According to r2SCAN, the (01-12) surface of Ga2Hf5N3 in R-3m has a surface formation energy of 1.69 J/m².
According to HSE06, chalcopyrite MgSiAs2 has a formation enthalpy of -0.39 eV atom⁻¹.
At the vdW-DF-cx level, Nd1 O1 Pb1 in P4/nmm shows a theoretical density of 9.06 g/cm^3, a ΔE vs. competing phases of -11 meV/atom and an electronic density of states at the Fermi level N(EF) of 0.22 per eV per atom.
At the r2SCAN+D4 level, the (0001) surface plane of P1 Te2 Ti2 in R-3m shows a surface formation energy of 0.15 J/m².
According to r2SCAN with spin-orbit coupling, AgAlTe2 in I-42d has a r2SCAN valence-band split-off energy of 0.637 eV, a spin splitting at the top of the valence band with the r2SCAN meta-GGA of 24 meV, a linear spin-splitting coefficient at the valence band maximum (r2SCAN) of 0.42 eV Å, a r2SCAN Rashba fraction of the VBM spin texture of 0.00 % and a uniaxial share of the spin texture around the valence band maximum, calculated with r2SCAN of 50 %.
According to r2SCAN+rVV10, Mo2 S3 in P21/m has an atomic volume of 16.5 Å3/atom. When Mo2 S3 (P21/m) is measured, the volume is 16.48 Å³/atom (diffraction).
At the r2SCAN+U level, Na2NiTiO4 in P2/m shows a formation energy of a surface O vacancy of 5.16 eV.
At the r2SCAN+rVV10 level, the (101) surface plane of Cd2 Cu1 Ga1 Se4 in I-42m shows a surface formation energy of 0.56 J/m².
At the r2SCAN+rVV10 level, the (100) surface plane of Be2 Lu2 O7 Si1 in P-421m (remark: about 0.6 eV more on a face of like energy) shows a χ (semilocal DFT) of 1.11 eV and a semi-local DFT ionization potential (IP) of 6.68 eV.
According to r2SCAN, PtBe8Sn3Si4As16 in I-4 has a theoretical density of 4.97 g/cm^3, a ΔE vs. competing phases of 84 meV/atom, a cohesive energy (E_coh) of 3.66 eV atom⁻¹ and an electronic density of states at the Fermi level N(EF) of 0.09 per eV per atom.
At the r2SCAN level, Fe7 O18 Ti5 in P1 shows a shear modulus G of 75 GPa and a Young modulus of 200 GPa.
According to r2SCAN, Cr at infinite dilution in Cr1 Si16 Ti15 in Cm has a dopant solution energy of 0.30 eV, an enthalpy of solution of the dopant at saturation of 0.84 eV, a dopant relaxation volume of -2.2 Å³ and a vacancy–solute binding energy Eb of 0.25 eV.
At the HSE06 with spin-orbit coupling where it matters, averaged at 300 K, over all directions level, ordered Mg0.5Hg0.25Zn0.25Se in I-42m shows a HSE06 mean hole effective mass mh* of 0.91 m0.
At the RPBE level, the (100) surface plane of In5 Se8 in F-43m (remark: relaxed again to a volume 11% larger than its try's) shows an Ead of H using RPBE of -0.50 eV.
According to learned potential, on a structure that it relaxed and DFT didn't, the (112) surface plane of Al2 Cu1 Mn1 in I4/mmm (slab: large) has a MLIP adsorption energy of O (MLIP-relaxed structure, no DFT relaxation) of -1.512 eV.
At the r2SCAN level, Ag1 P1 Pt1 S2 in Cmc21 shows a formation enthalpy of -0.44 eV atom⁻¹.